Calculated properties

When chalcopyrite-type zinc silicon phosphide is calculated with LAK, the mean atomic volume is 19.4 Å³ per atom.
When AlSnN (P3m1) is calculated with r2SCAN+rVV10, the mean atomic volume is 15.7 Å³ per atom.
When Mn2Te2Se (C2/m) is calculated with r2SCAN+rVV10, the mean atomic volume is 23.9 Å³ per atom.
We ran r2SCAN+rVV10 on Pt₃CTe (Pc, monoclinic) and found that its mean atomic volume is 17.9 Å³ per atom.
We ran DFT (r2SCAN) on K2Pt3TiCl12 (P-1) and found that its mean atomic volume is 27.1 Å³ per atom.
We ran DFT (r2SCAN) on Fe₃VScLu (P6₃mc, hexagonal) and found that its mean atomic volume is 15.9 Å³ per atom.
When MnCoGa2 (Fm-3m) is measured, the volume is 12.47 Å³/atom (diffraction). When MnCoGa2 (I4/mmm) is calculated with DFT (r2SCAN), the mean atomic volume is 13.1 Å³ per atom.
When Mn₂Mg₃N₄ (P4₂/n, tetragonal) is calculated with DFT (r2SCAN), the mean atomic volume is 10.4 Å³ per atom.
We ran DFT (r2SCAN) on Mn₆VNb (Pm, monoclinic) and found that its mean atomic volume is 14.6 Å³ per atom.
We ran r2SCAN+rVV10 on Sn₃Sb₂ (R3̄m, rhombohedral) and found that its mean atomic volume is 29.0 Å³ per atom.
We ran r2SCAN+rVV10 on Sn2IrO6 (P21/c) and found that its mean atomic volume is 11.5 Å³ per atom.
When MnNa₃O₄ (Pmn2₁, orthorhombic) is calculated with r2SCAN+U, the mean atomic volume is 14.5 Å³ per atom.
When CdUO4 (Cmmm) is measured, the volume is 14.09 Å³/atom (diffraction). We ran DFT (r2SCAN) on β-cadmium uranate (ISPIN = 1) and found that its mean atomic volume is 14.2 Å³ per atom.
When OsSe₆ (C2/m, monoclinic) is calculated with r2SCAN+rVV10, the mean atomic volume is 22.5 Å³ per atom.
We ran DFT (r2SCAN) on Ga₅CaSi₃ (Cmcm, orthorhombic) and found that its mean atomic volume is 19.5 Å³ per atom.
When WSc₂N₄ (Pbam, orthorhombic) is calculated with DFT (r2SCAN), the mean atomic volume is 11.1 Å³ per atom.
When In2Si (P21/m) is calculated with DFT (r2SCAN), the mean atomic volume is 24.8 Å³ per atom.
When Co₇K₉O₁₆ (P2, monoclinic) is calculated with hybrid DFT (HSE06), the mean atomic volume is 16.3 Å³ per atom.
When YTaN (Cmcm) is calculated with DFT (r2SCAN), the mean atomic volume is 16.2 Å³ per atom.
We ran DFT (r2SCAN) on LaGaAl (P3m1) and found that its mean atomic volume is 24.8 Å³ per atom.
We ran DFT (r2SCAN) on strontium molybdate(IV) (P6₃/mmc, hexagonal) and found that its mean atomic volume is 12.8 Å³ per atom.
We ran DFT (r2SCAN) on NiFeN (P4/mmm) and found that its mean atomic volume is 9.7 Å³ per atom.
When AuInO2 (R-3m) is calculated with DFT (r2SCAN), the mean atomic volume is 14.8 Å³ per atom.
We ran r2SCAN+U+rVV10 on MnFeO₃H (Cmc2₁, orthorhombic) and found that its mean atomic volume is 9.6 Å³ per atom.